Computed values

formula, space group, system, functional, remark, result, experiment
gray As, R-3m, -2% uniaxial strain along [1-100], r2SCAN+D3(BJ), -, a-axis length 3.706 Å; c 10.78 Å; mass density 5.747 g/cc; mean NN distance 2.489 Å; shortest As–X distance (X in the first shell) 2.489 Å; distance from arsenic to the furthest atom in its first coordination sphere 2.511 Å, "unstrained As (grey, trigonal, R-3m): density = 5.73 g/cm³ (298 K); unstrained As (α (metallic, rhombohedral), R-3m): a = 3.76, c = 10.548 Å (299 K)"
MnFeCo3PtNi2, "P2/m, no. 10", ε_biax = +3.6% in the (001) plane, HSE12, -, net spin moment 1.91 Bohr magnetons per atom, -
Co3Pt2PdNi6, "Pmm2, no. 25", -, SevenNet-l3i5 (machine-learned potential), -, heat of formation -0.03 eV atom⁻¹, -
alpha-nickel(II) molybdate, -, "ε_biax = +2.4% in the (001) plane, all other strains zero", r²SCAN, -, maximum site-projected spin moment 1.681 μB; energy difference ΔE with respect to the unstrained lattice 12.14 meV atom⁻¹; ⟨σ∥⟩ (tension positive) 6.216 GPa, "unstrained NiMoO4 (C2/m): ordered moment = 1.45 μB (for Ni, 1.5 K, neutron powder diffraction)"
ordered W0.5Mo0.5Se0.75Te1.25, "P3m1, no. 156", -, optB88-vdW, doubtful: it includes the strain energy of another functional's geometry, heat of formation -0.23 eV atom⁻¹, -
Re3Pt12Cu, "P4/mmm, no. 123", -, HSE06, -, calculated energy gap 0.00 eV, -
Sr6In2O, "Fm-3m, no. 225", +0.5% uniaxial strain parallel to [111], MS-B86bl, -, electronic DOS in a window of about ±0.2 eV centered on the Fermi energy 1.150 states/eV per atom, -
Y3TiO, "Pm-3m, no. 221", -, LAK, -, electronic DOS in a window of about ±0.2 eV centered on the Fermi energy 0.759 states/eV per atom; spin polarization near the Fermi level -30.94 %; maximum site-projected spin moment 1.440 μB, -
Ir3AlCu2, P4mm, -, GGA-PBEsol, -, electronic DOS in a window of about ±0.2 eV centered on the Fermi energy 0.762 states/eV per atom, -
Zr4HfCrN6, "C2/m, no. 12", -, HSE06, -, electronic DOS in a window of about ±0.4 eV centered on the Fermi energy 0.222 states/eV per atom; spin polarization near the Fermi level -19.38 %; maximum site-projected spin moment 2.055 μB, -
C10H10F6IN2P, C2/m, -, DSH+SOC, -, calculated direct band gap 6.840 eV, -
LaZr2Ru2, "I4/mmm, no. 139", -, r2SCAN+rVV10, doubtful, electronic DOS in a window of about ±0.2 eV centered on the Fermi energy 0.836 states/eV per atom, -
BiSbTe3, C2/m, -, HSE06+D3, -, mass density 7.038 g/cc; mean NN distance 2.868 Å; a-axis length 15.38 Å; lattice parameter b 4.257 Å; c 10.34 Å; β (conventional cell) 95.67 °, -
Sr3Ga2As4, "C2/c, no. 15", ε_biax = +1.6% in the (100) plane, GGA-PBEsol, -, cell volume per atom 27.1 A^3/atom, -
ZrIrCo4, "F-43m, no. 216", -, GGA-PBEsol, -, elastic modulus C44 99.41 GPa; maximum site-projected spin moment 1.449 μB; magnetocrystalline anisotropy energy (positive for an easy axis) 0.000 meV atom⁻¹; K_MCA (> 0 for an easy axis) 0.000 MJ/m³; orbital contribution to the magnetic moment of the most magnetic element 0.057 μB; isotropic Poisson ratio (VRH) 0.323, -
C5H10CdN4O4S2, P212121, at 2 GPa, r2SCAN+D3(BJ), -, cell volume per atom 10.0 A^3/atom, -
caustic potash, "R3m, no. 160", -, r²SCAN, -, calculated energy gap 4.18 eV, -
CAsF5N2OS2, "P21/c, no. 14", -, r2SCAN+rVV10, -, electron effective mass 4.95 m_0, -
M'-lutetium orthotantalate, -, ε_biax = -1.5% in the (010) plane, HSE06+BSE, doubtful, lowest direct exciton binding energy 1.078 eV; energy of the lowest optically active exciton 5.245 eV; E_onset (α = 10 μm⁻¹) 5.298 eV; R(589 nm) 14.16 %; n at 589 nm 2.207, -
ordered Ba0.5Sr0.5Pb2O3, "Amm2, no. 38", -, HSE06, -, heat of formation -1.65 eV atom⁻¹, -
uranium difluoride dioxide, "R-3m, no. 166", -, DD-RSH-CAM, -, calculated energy gap 8.72 eV, -
WV2S2Se4, "Cm, no. 8", -, PET-OMAD-S (machine-learned potential), doubtful: it includes the strain energy of another functional's geometry, heat of formation -0.79 eV atom⁻¹, -
NbW7, "P4/mmm, no. 123", +3.6% uniaxial strain parallel to [110], r²SCAN, -, a-axis length 4.563 Å; c 6.303 Å; mass density 17.48 g/cc; mean NN distance 2.769 Å; shortest W–X distance (X in the first shell) 2.766 Å; distance from tungsten to the furthest atom in its first coordination sphere 2.780 Å, -
Ca2Pd4AgSb3, "P-4m2, no. 115", -, PBEsol+DMFT, -, long-time d-shell moment in the paramagnet (maximum over sites) 0.023 μB; max. instantaneous d moment 0.666 μB; m*/m_band 1.009, -